Calculated properties

alpha-KYbW2O8 by r²SCAN, corrected for spin-orbit coupling → enthalpy of formation -2.67 eV/atom
hexagonal CaZnOS (P63mc) by r²SCANh → enthalpy of formation -2.12 eV/atom
monoclinic CsBiGeS4 (P21/c) by r²SCAN+D4 → enthalpy of formation -0.78 eV/atom
TmAu2 (I4/mmm) by vdW-DF3-opt2 → enthalpy of formation -0.94 eV/atom
orthorhombic Li2GeO3 (Cmc21) by rVV10 → enthalpy of formation -2.09 eV/atom
α-Mg3Bi2 (P-3m1) by RPBE → enthalpy of formation -0.21 eV/atom [experiment: formation enthalpy -36.5 kcal/mol, or -0.317 eV/atom]
modified-fluorite RuO2 by r2SCAN → enthalpy of formation -1.13 eV/atom [experiment: RuO2 (P42/mnm): formation enthalpy -72.8 kcal/mol (298 K)]
CoPdO2 delafossite by LDA → enthalpy of formation -1.13 eV/atom
orthorhombic LuSi (Cmcm) by MACE-MPA-0 (a learned potential that was trained on PBE), at its own relaxed structure and not DFT's → enthalpy of formation -0.81 eV/atom
monoclinic TaCl5 (C2/m) by PBE+D3 → enthalpy of formation -1.47 eV/atom [experiment: formation enthalpy -859 kJ/mol, or -1.484 eV/atom (monoclinic, 298 K)]
half-Heusler ErPdSb by AM05 → enthalpy of formation -1.13 eV/atom
K2ZnSn2Se6 (P4/ncc) by revPBE (remark: it relaxed far from the starting structure) → enthalpy of formation -0.72 eV/atom
CsCl-type LaAg by r²SCANh → enthalpy of formation -0.27 eV/atom
monoclinic ZrS3 (P21/m) by r²SCAN+rVV10 → enthalpy of formation -1.44 eV/atom [experiment: formation enthalpy -619.8 kJ/mol, or -1.606 eV/atom (powder, assessed value from Chemical Thermodynamics of Zirconium)]
orthorhombic ZrSi2 (Cmcm) by MS2 → enthalpy of formation -0.56 eV/atom [experiment: formation enthalpy -159.4 kJ/mol (orthorhombic, 298 K)]
orthorhombic CsSc(SeO3)2 (Pnma) by r²SCAN+D3 → enthalpy of formation -1.92 eV/atom
tetragonal TlGaTe2 (I4/mcm) by rVV10 → enthalpy of formation -0.35 eV/atom
calcite (CaCO3) by B3LYP → enthalpy of formation -2.44 eV/atom [experiment: formation enthalpy -1206.9 kJ/mol (298 K)]
orthorhombic BaLa2In2S7 (Pbam) by optB86b-vdW → enthalpy of formation -1.66 eV/atom
BaCuSF (P4/nmm) by vdW-DF3-opt2 → enthalpy of formation -2.19 eV/atom
La3CuO2S3 (Pnma) by PBEsol → enthalpy of formation -2.48 eV/atom
Li2CdGeS4 (Pmn21) by BLYP → enthalpy of formation -0.94 eV/atom
niningerite (MgS) by r2SCAN → enthalpy of formation -1.68 eV/atom [experiment: formation enthalpy -333 kJ/mol, or -1.7259 eV/atom]
Cs2AgInCl6 double perovskite (Fm-3m) by r2SCAN → enthalpy of formation -1.69 eV/atom
tetragonal Mn2Sb (P4/nmm) by r²SCAN+D4 → enthalpy of formation -0.18 eV/atom [experiment: formation enthalpy -7.8 kcal/mol (298 K)]
triclinic Ag2Mo2O7 by BLYP (remark: it relaxed far from the starting structure) → enthalpy of formation -1.61 eV/atom
CsYCdSe3 (Cmcm) by revPBE → enthalpy of formation -1.35 eV/atom
orthorhombic NiB (Cmcm) by LDA → enthalpy of formation -0.31 eV/atom [experiment: formation enthalpy -46 kJ/mol (quoted from thermochemical reference data)]
YAlO3 (Pnma) by r²SCAN+rVV10 → enthalpy of formation -3.71 eV/atom [experiment: formation enthalpy -1813.4 kJ/mol, or -3.7589 eV/atom (perovskite, 298 K)]
orthorhombic Mg3(BO3)2 (Pnnm) by BLYP → enthalpy of formation -2.81 eV/atom
lorandite (TlAsS2) by rVV10 → enthalpy of formation -0.30 eV/atom
D023 ZrAl3 (I4/mmm) by PBE → enthalpy of formation -0.49 eV/atom [experiment: formation enthalpy -206 kJ/mol, or -0.535 eV per atom (at 298 K, by solution calorimetry)]